{"compound": "tetragonal Ca4BiTe2Cl", "space_group": "I4/mmm, tetragonal", "method": "r2SCAN50", "calculated min. direct gap [eV]": 3.931}
{"compound": "hexagonal boron nitride (BN)", "space_group": "P-6m2, hexagonal", "system": "at a pressure of 1.5 GPa", "observed": "BN (hexagonal layered, P63/mmc): smallest direct gap 6.36 eV (film, 300 K, photocurrent excitation spectroscopy)", "method": "HSE06", "calculated min. direct gap [eV]": 5.777}
{"compound": "NaInH4", "space_group": "Cmcm", "method": "HSE06+BSE", "E_B of the lowest-lying direct exciton [eV]": 0.803, "lowest bright exciton energy [eV]": 4.825, "BSE refractive index at 589 nm": 2.014}
{"compound": "tetragonal CsNa2CuO2", "space_group": "I4/mmm, tetragonal", "method": "PBEsol", "G_Hill [GPa]": 9.06, "Hill Young's modulus E_H [GPa]": 25.31, "elastic modulus C11 [GPa]": 66.52, "elastic modulus C12 [GPa]": 24.56, "elastic modulus C13 [GPa]": 33.54}
{"compound": "rhombohedral ordered Mg0.6Hg0.4Te", "space_group": "R3m, rhombohedral", "system": "at a pressure of 4 GPa", "method": "HSE06", "remark": "without LO-TO splitting", "top zone-centre optical mode [cm⁻¹]": 300}
{"compound": "trigonal MgCd2HgTe4", "space_group": "P3m1, trigonal", "method": "PBEsol", "remark": "doubtful: two programs disagree under PBEsol", "c-axis lattice thermal conductivity at 300 K [W m⁻¹ K⁻¹]": 1.825}
{"compound": "cubic LaYCu2", "space_group": "Fm-3m, cubic", "method": "PET-OMat-S (machine-learned potential)", "remark": "without LO-TO splitting", "top zone-centre optical mode [cm⁻¹]": 126}
{"compound": "monoclinic AlIn3Ge2S2", "space_group": "C2, monoclinic", "method": "r2SCAN", "harmonic mean of the directional hole effective masses [m0]": 0.598}
{"compound": "cubic Ag3AsSe4", "space_group": "P-43m, cubic", "system": "under biaxial strain of -0.8% in the (111) plane", "method": "r2SCAN+D3(BJ)", "remark": "doubtful", "mean density of states in a window of roughly ±0.2 eV centred on E_F [states/eV per atom]": 0.356}
{"compound": "orthorhombic ZnGa2SnN4", "space_group": "Pmm2, orthorhombic", "method": "mBJ", "calculated min. direct gap [eV]": 0.789}
{"compound": "open-framework silicon (Si24)", "space_group": "Cmcm, orthorhombic", "system": "shear strain of +3.38% between the [010] and [001] directions", "method": "PBEsol", "E_strained − E_unstrained [meV/atom]": 2.577, "shear stress σ_s [GPa]": 1.133}
{"compound": "Ga3Al2N4P", "space_group": "R3m", "method": "HISS", "calculated band gap [eV]": 0.00}
{"compound": "tetragonal ZnZr3Ti2", "space_group": "P4/mmm, tetragonal", "method": "r2SCAN", "mean density of states in a window of roughly ±0.2 eV centred on E_F [states/eV per atom]": 1.326, "isotropically averaged Drude plasma energy [eV]": 3.707, "ħω_p,ab [eV]": 4.080, "Drude plasma energy ħω_p along the c axis [eV]": 2.816, "mean ρ_0 × λ over crystal directions [10⁻¹⁶ Ω m²]": 10.41, "ρ_0λ within the basal plane [10⁻¹⁶ Ω m²]": 8.625}
{"compound": "tetragonal SrMgPd6", "space_group": "P4/mmm, tetragonal", "method": "SOGGA", "mean density of states in a window of roughly ±0.2 eV centred on E_F [states/eV per atom]": 0.943}
{"compound": "Ba2PdO4", "space_group": "Cmmm", "method": "r2SCAN", "min. optical phonon freq. at Γ (imag. as negative) [cm⁻¹]": 65.97}
{"compound": "cubic Mg2HfO4", "space_group": "Fd-3m, cubic", "system": "at a pressure of 8 GPa", "method": "PET-MAD-S 1.6 (machine-learned potential)", "mean phonon thermal conductivity κ_ph at a temperature of 300 K [W m⁻¹ K⁻¹]": 21.40, "directionally averaged lattice thermal conductivity at 300 K without isotope scattering [W m⁻¹ K⁻¹]": 21.83}